crystal; space group; method; remark; result; measured
monoclinic CsRbRu2O8; C2/m; HSE06; -; calculated minimum direct band gap 1.57 eV; -
monoclinic GaAl2N3; Cc; HSE06; -; "calculated minimum direct band gap 4.64 eV; calculated fundamental gap including spin–orbit effects 4.55 eV"; GaAl2N3 (alloy, P63mc): band gap 4.87 eV (film, optical transmittance and reflectance)
rhombohedral SrCaSe2; R-3m; HSE06; -; "calculated minimum direct band gap 3.82 eV; calculated fundamental gap including spin–orbit effects 2.85 eV; calculated smallest direct gap including spin–orbit coupling (SOC) 3.70 eV"; -
Li6CaBr8; Fm-3m; HSE06; -; "calculated minimum direct band gap 5.99 eV; calculated fundamental gap including spin–orbit effects 5.80 eV; calculated smallest direct gap including spin–orbit coupling (SOC) 5.80 eV"; -
monoclinic AcBeZrN3; P2_1/m; HSE06; -; "calculated minimum direct band gap 1.35 eV; calculated fundamental gap including spin–orbit effects 1.25 eV; calculated smallest direct gap including spin–orbit coupling (SOC) 1.25 eV"; -
triclinic C2H2BClF3N; P-1; HSE06; -; "calculated minimum direct band gap 6.26 eV; calculated fundamental gap including spin–orbit effects 6.26 eV"; -
trigonal AcCrPoO6; P-31c; HSE06; -; "calculated minimum direct band gap 2.06 eV; calculated fundamental gap including spin–orbit effects 2.02 eV"; -
monoclinic TlY(CO3)2; C2/c; r2SCAN; -; "calculated minimum direct band gap 4.88 eV; calculated fundamental gap including spin–orbit effects 4.53 eV"; -
tetragonal LiAgSO4; I-4; r2SCAN; -; calculated minimum direct band gap 3.78 eV; -
tetragonal NiAl2S4; P4_122; HSE06; -; calculated minimum direct band gap 2.82 eV; -
orthorhombic La6N3S4Br; Pnma; HSE06; -; "calculated minimum direct band gap 2.44 eV; calculated fundamental gap including spin–orbit effects 2.21 eV"; -
SrSnGeO5; C2/c; r2SCAN; -; "calculated minimum direct band gap 3.32 eV; calculated fundamental gap including spin–orbit effects 3.28 eV"; -
Fe2(C2O4)(HPO4)2·4H2O; P21/c; r²SCAN+U+rVV10; -; calculated minimum direct band gap 2.98 eV; -
trigonal KLiSnCl6; P-31c; HSE06; -; "calculated minimum direct band gap 4.54 eV; calculated fundamental gap including spin–orbit effects 4.50 eV; calculated smallest direct gap including spin–orbit coupling (SOC) 4.50 eV"; -
monoclinic Dy4N2Te3; P2_1/c; HSE06; 4f levels left out; "calculated minimum direct band gap 2.34 eV; calculated fundamental gap including spin–orbit effects 2.10 eV; calculated smallest direct gap including spin–orbit coupling (SOC) 2.25 eV"; -
rhombohedral ZnNiFe4O8; R3m; HSE06; -; calculated minimum direct band gap 3.26 eV; Ni0.5Zn0.5Fe2O4 (alloy, Fd-3m): optical gap 1.97 eV (ceramic, direct, sintered at 1000 C)
monoclinic SrCa5P4; C2/m; HSE06; -; "calculated minimum direct band gap 1.43 eV; calculated fundamental gap including spin–orbit effects 1.24 eV"; -
tetragonal BaZn2P2; I4/mmm; GW (G0W0 from HSE06); -; "calculated minimum direct band gap 1.25 eV; quasi-particle pole strength at the valence band top 0.78; QP weight at the CBM 0.80; calculated fundamental gap including spin–orbit effects 0.83 eV; calculated smallest direct gap including spin–orbit coupling (SOC) 1.24 eV"; -
monoclinic RbPuSnS3; P2_1/m; HSE06; -; calculated minimum direct band gap 1.68 eV; -
trigonal Cs2Dy2Se3S; P3m1; r²SCAN+rVV10; 4f levels left out; calculated minimum direct band gap 2.83 eV; -
triclinic C28H18N6O10Zn2; P-1; HSE06; -; "calculated minimum direct band gap 3.24 eV; calculated fundamental gap including spin–orbit effects 3.24 eV"; -
MnF2·2H2O; C2/m; r²SCAN+U+rVV10; -; calculated minimum direct band gap 3.99 eV; -
monoclinic Tl2HfO3; P2_1/m; HSE06; -; "calculated minimum direct band gap 2.40 eV; calculated fundamental gap including spin–orbit effects 1.90 eV; calculated smallest direct gap including spin–orbit coupling (SOC) 2.25 eV"; -
LiSO3Br; C2/m; HSE06; -; "calculated minimum direct band gap 5.04 eV; calculated fundamental gap including spin–orbit effects 4.90 eV"; -
monoclinic Ag3OsI2F6; C2/m; HSE06; -; calculated minimum direct band gap 1.98 eV; -
RbK3Ag2As2; Pm; HSE06; -; "calculated minimum direct band gap 1.89 eV; calculated fundamental gap including spin–orbit effects 1.78 eV"; -
trigonal CsBiMnCl6; P312; HSE06; -; "calculated minimum direct band gap 4.83 eV; calculated fundamental gap including spin–orbit effects 3.69 eV"; -
CaAg2GeS4; I222; HSE06; -; "calculated minimum direct band gap 1.58 eV; calculated fundamental gap including spin–orbit effects 1.24 eV"; -
monoclinic AgPtO2; P2/m; HSE06; -; "calculated minimum direct band gap 1.93 eV; calculated fundamental gap including spin–orbit effects 1.65 eV; calculated smallest direct gap including spin–orbit coupling (SOC) 1.88 eV"; -
S; P212121; HSE06; -; "calculated minimum direct band gap 2.59 eV; calculated fundamental gap including spin–orbit effects 2.54 eV"; S (Fddd): band gap 2.6 eV (300 K)
orthorhombic Al2Se3; Imm2; HSE06; -; "calculated minimum direct band gap 2.38 eV; calculated fundamental gap including spin–orbit effects 2.38 eV"; "Al2Se3 (defect wurtzite, P63mc): band gap 3.1 eV (300 K); Al2Se3 (α): band gap 3.1 eV"
orthorhombic Ba2BiVO6; Cmc2_1; HSE06; -; "calculated minimum direct band gap 4.03 eV; calculated fundamental gap including spin–orbit effects 3.75 eV; calculated smallest direct gap including spin–orbit coupling (SOC) 3.75 eV"; -